Simulation summary

Task: estimate the PBE result for AlSc2GaB2N6 (No. 8) (-2% uniaxial strain along [100]).
Answer: atomic volume 10 Å³/atom

Q: What does PBEsol give for Ga3AsSb2 (Cm) (Cm order)?
A: The atomic volume is 27 Å³/atom.

Q: What does PET-OMat-S+D3(BJ) (machine-learned potential) give for matlockite-type BaFI (No. 129)?
A: The atomic volume is 29 Å³/atom.
As measured, it has a volume of 28.74 Å³/atom (diffraction).

Task: estimate the GFN1-xTB (tight binding) result for GaAl2As3 (gallium aluminum arsenide) (No. 156).
Answer: atomic volume 22 Å³/atom

Q: What does LDA give for SnCdO2 (tin cadmium oxide) (No. 99) (remark: doubtful: it relaxed to a cell whose proportions differ from the given one's by over 8%)?
A: The atomic volume is 16 Å³/atom.

Task: estimate the rev-vdW-DF2 result for TiHf2S3Se3 (No. 8) (+1.5% biaxial strain in the (001) plane).
Answer: atomic volume 23 Å³/atom

Task: estimate the SevenNet-0 (machine-learned potential) result for SrCaHf2O6 (strontium calcium hafnium oxide) (No. 38).
Answer: atomic volume 13 Å³/atom

Q: What does PET-OMat-S+D3(BJ) (machine-learned potential) give for In4Se3S (No. 156) (+2.4% biaxial strain in the (0001) plane)?
A: The atomic volume is 29 Å³/atom.

Q: What does PBEsol give for Pb5Se4Te (No. 119)?
A: The atomic volume is 40 Å³/atom.

Task: estimate the PBE result for hcp cobalt (No. 194).
Answer: atomic volume 11 Å³/atom
As measured, it has a volume of 11.08 Å³/atom (diffraction).

Q: What does PBEsol give for KLiTa2O6 (R32) (at 3 GPa)?
A: The atomic volume is 12 Å³/atom.

Q: What does PBEsol give for InGa2PBi2 (No. 119)?
A: The atomic volume is 29 Å³/atom.

Task: estimate the PBE result for brookite titania (+3% biaxial strain in the (100) plane).
Answer: atomic volume 11 Å³/atom
As measured, unstrained TiO2 (Pbca) has a volume of 10.72 Å³/atom (diffraction).

Task: estimate the GFN1-xTB (tight binding) result for WMoS4 (P-6m2) (remark: doubtful: it relaxed to a cell whose proportions differ from the given one's by over 8%).
Answer: atomic volume 17 Å³/atom

Q: What does r2SCAN give for TaNb3O8 (tantalum niobium oxide) (No. 47) (+0.5% biaxial strain in the (001) plane)?
A: The atomic volume is 12 Å³/atom.

Q: What does SevenNet-0 (machine-learned potential) give for NiAs-type manganese antimonide (-1% biaxial strain in the (0001) plane)?
A: The atomic volume is 20 Å³/atom.
In the lab, unstrained MnSb (P63/mmc) shows a volume of 21.57 Å³/atom (diffraction).

Q: What does r2SCAN give for In2NSb (No. 160) (-0.75% uniaxial strain along [11-20])?
A: The atomic volume is 24 Å³/atom.

Task: estimate the LDA result for B1 indium(III) phosphide.
Answer: atomic volume 20 Å³/atom
In the lab, InP (F-43m) shows a volume of 25.41 Å³/atom (diffraction).

Q: What does LDA give for MgSnN2 (R3m)?
A: The atomic volume is 14 Å³/atom.

Task: estimate the PET-OMat-S (machine-learned potential) result for L11 PdPt (-1% biaxial strain in the (0001) plane).
Answer: atomic volume 15 Å³/atom

Q: What does PET-OMat-S (machine-learned potential) give for CrFeO3 (chromium iron oxide) (No. 161)?
A: The atomic volume is 10 Å³/atom.

Task: estimate the LDA result for Ni4N (P-43m) (-1% biaxial strain in the (001) plane).
Answer: atomic volume 10 Å³/atom

Q: What does r2SCAN give for hcp titanium (+1.5% uniaxial strain along [1-100])?
A: The atomic volume is 17 Å³/atom.
In the lab, unstrained Ti (P63/mmc) shows a volume of 17.66 Å³/atom (diffraction).

Task: estimate the PBEsol result for Sn3STe2 (No. 164).
Answer: atomic volume 28 Å³/atom

Task: estimate the PBE result for zinc-blende silicon carbide (at 10 GPa).
Answer: atomic volume 10 Å³/atom
In the lab, SiC (F-43m) at ambient pressure shows a volume of 10.35 Å³/atom (diffraction).

Task: estimate the MACE-MPA-0+D3(BJ) (machine-learned potential) result for Sr2ZrHfO6 (strontium zirconium hafnium oxide) (No. 127).
Answer: atomic volume 14 Å³/atom

Q: What does PBE give for InGa5P6 (indium gallium phosphide) (No. 8) (-1.5% biaxial strain in the (001) plane)?
A: The atomic volume is 21 Å³/atom.

Task: estimate the PET-OMAD-S (machine-learned potential) result for BiLi2PO6 (No. 83) (at 6 GPa).
Answer: atomic volume 10 Å³/atom

Task: estimate the PBE+D3(BJ) result for VSnS4 (vanadium tin sulfide) (No. 164).
Answer: atomic volume 20 Å³/atom

Q: What does MACE-MPA-0 (machine-learned potential) give for AlGa2N2As (No. 156)?
A: The atomic volume is 14 Å³/atom.

Q: What does PBE give for LuFeCrO4 (lutetium iron chromium oxide) (No. 160)?
A: The atomic volume is 12 Å³/atom.

Q: What does PBEsol give for Ni6Co2Si3Ge (No. 156) (at 10 GPa)?
A: The atomic volume is 10 Å³/atom.